Computed values

Calculations on monoclinic HoCoFeCl7 (space group No. 12) with r2SCAN+U+rVV10 yield an average volume per atom of 22.5 Å3/atom.

With r2SCAN+rVV10, we obtain for Si4Se9 (space group P21) an average volume per atom of 27.9 Å3/atom.

Calculations on tetragonal YCo3Si (space group No. 129) with r²SCAN yield an average volume per atom of 15.1 Å3/atom.

Calculations on Ca2RhSi (space group Amm2) with r²SCAN yield an average volume per atom of 24.1 Å3/atom.

With r²SCAN, we obtain for monoclinic Sc4N (space group No. 12) an average volume per atom of 19.3 Å3/atom.

With r2SCAN+rVV10, we obtain for monoclinic NiIn2Sb3 (space group No. 3) an average volume per atom of 28.6 Å3/atom.

As measured, Mn2Au (I4/mmm) has a volume of 15.76 Å³/atom (diffraction). With OFR2, we obtain for tetragonal Mn2Au (space group No. 139) an average volume per atom of 14.7 Å3/atom.

With r²SCAN, we obtain for orthorhombic Th2Sc (space group No. 71) an average volume per atom of 29.7 Å3/atom.